DFT results

According to LDA, SnGeSb₄Te₈ [C2/m] (remark: doubtful: the gap is so narrow that the bands may be crossed or inverted) has a calculated E_gap of 0.11 eV.
According to PBE, MgCdCr4Se8 [F-43m] has a calculated E_gap of 0.71 eV.
At the HSEsol level, the B₂AsSb(112̄0) surface [P3m1] (7.1 Å thick) shows a calculated E_gap of 1.42 eV.
At the PBEsol level, Li₁₆Ta₂P₈O [R3̄] shows a calculated E_gap of 1.78 eV.
At the HSE06@PBE level, the (110) surface of chalcopyrite CdSiAs2 [I-42d] (8.5 Å film) shows a calculated E_gap of 1.45 eV. Experimentally, bulk CdSiAs2 (I-42d) has a band gap of 1.55 eV.
At the r²SCAN+rVV10 level, the (001) surface of Al2Ge2O7 [C2/c] (9.1 Å film) shows a calculated E_gap of 4.07 eV.
According to HSE06, a thin (100)-oriented layer of LaZnSbO (approximately 8 Å thick, indexed in the ordered unit cell, with As on the outermost Sb sites) has a calculated E_gap of 1.46 eV.
At the PBE0 level, Al₆SbP₂As₃ [Cm] shows a calculated E_gap of 2.64 eV.
At the HSE06@PBE level, Na₂TaNbO₆ [R3] shows a calculated E_gap of 4.67 eV.
According to HSE03, BiBr₃ [P3̄1m] has a calculated E_gap of 3.15 eV.
At the HSE06@PBE level, a two-dimensional structure of Ge₂SSe [Pm] (1-layer slab) shows a calculated E_gap of 1.75 eV. As measured, bulk Ge2SSe (alloy, Pnma) has a band gap of 1.28 eV (optical absorption).
At the HSE06 level, the GeSiO₄(110) surface [C222₁] (15.2 Å thick) shows a calculated E_gap of 5.81 eV.
According to PBE, the (100) surface of Pb6S5Se [C2/m] (6.3 Å film) has a calculated E_gap of 0.00 eV.
At the HSE06@PBE level, a two-dimensional structure of HfSSe [P3m1] (3L) shows a calculated E_gap of 1.42 eV.
At the RPBE level, the SrNi₂As₂(101) surface [I4/mmm] (7.6 Å thick) shows a calculated E_gap of 0.00 eV. Measurements on bulk SrNi2As2 (I4/mmm) find a band gap of 0 eV (a metal, no gap).
At the PBE level, a two-dimensional structure of TiSn₂SSe₅ [Cm] (1-layer slab) shows a calculated E_gap of 0.00 eV.
At the PBE+D3 level, a two-dimensional structure of In₄Se₃S [Cm] (2L) shows a calculated E_gap of 1.11 eV.
According to PBEsol, the MgZnSe₂(112̄0) surface [P3m1] (6.1 Å thick) has a calculated E_gap of 2.49 eV.
At the PBEsol level, the (010) surface of Sc3AlN4 [C2/m] (7.7 Å film) shows a calculated E_gap of 0.56 eV.
At the LDA level, Ti₂FeCo [P4/mmm] shows a calculated E_gap of 0.00 eV.
At the PBE0@PBE level, a two-dimensional structure of Al₄InGaSe₆ shows a calculated E_gap of 3.39 eV.
At the LDA level, the TaW(010) surface [Cmmm] (6.9 Å thick) shows a calculated E_gap of 0.00 eV.
According to HSE06, ZrSn2GeO8 [Pm] has a calculated E_gap of 3.16 eV.
According to PBEsol, a two-dimensional structure of In₃Al₂GaSe₆ has a calculated E_gap of 1.94 eV.